Calculated properties

LDA gives tin disulfide (SnS2) (I-42d) a cell volume per atom of 25.1 A^3/atom. PBE predicts that PbBi5 (P-62m) (remark: doubtful) has a density of states within about 0.2 eV of the Fermi energy of 0.560 states/eV per atom. GW (G0W0 from PBE) gives RbNaH2O2 (Pm) a theoretical lowest direct bandgap of 5.249 eV. PBE gives hexagonal FeNiGe (under biaxial strain of +2.4% in the (11-20) plane) a relative change in the (11-20) interplanar spacing of -2.760 %. PBEsol gives a nanosheet of W2MoS4Se2 (both in-plane lattice constants changed by +2%) a mean distance to the closest neighbouring atom of 2.434 angstrom, a thickness t measured between outermost atomic centres of 3.253 angstrom, a minimum first-shell distance around Se of 2.525 angstrom and a largest Se–ligand distance in the first coordination shell of 2.537 angstrom. PET-OMat-S (machine-learned potential) predicts that Ba2SrTi3O9 (Cmm2) (under biaxial strain of -1.2% in the (010) plane) has a strain energy of 2.832 meV/atom and an average in-plane stress (tensile positive) of -2.933 GPa. PBEsol predicts that InGaAl2O6 (R3) (+2.4% uniaxial deformation along [0001]) (remark: doubtful) has a hole effective mass (harmonic mean over directions) of 1.610 m_0. PBE gives NbWO5 (I4mm) a density of states within about 0.2 eV of the Fermi energy of 0.271 states/eV per atom. LDA gives Zn3CO (R32) a theoretical energy band gap of 1.44 eV. PET-OMAD-S (machine-learned potential) predicts that MnP-type nickel germanide (+2% uniaxial deformation along [010]) has a cell volume per atom of 13.1 A^3/atom. As measured, unstrained NiGe (Pnma) has a volume of 13.40 Å³/atom (diffraction). PET-OMat-S (machine-learned potential) gives Mn3SnC (Pm-3m) (under biaxial strain of +2% in the (001) plane) a strain energy of 6.791 meV/atom and an average in-plane stress (tensile positive) of 3.878 GPa. PBE0@PBE gives GaAlB2N4 (Cm) (+3% uniaxial deformation along [001]) a theoretical lowest direct bandgap of 5.798 eV. LDA gives SnSi4C5 (R3m) (under biaxial strain of +3% in the (0001) plane, other dimensions fixed) an effective mass of electrons of 0.35 m_0. PBE+D3(BJ) gives WMo3S8 (Imm2) (remark: doubtful) an effective mass of electrons of 0.57 m_0. EAM (force field) gives Fe2Pt3Ni3 (P4mm) (remark: without LO-TO splitting) a maximum zone-center phonon frequency (no LO-TO splitting) of 285 1/cm. PBE predicts that a nanosheet of SnSTe (remark: doubtful) has a work function of 4.83 eV.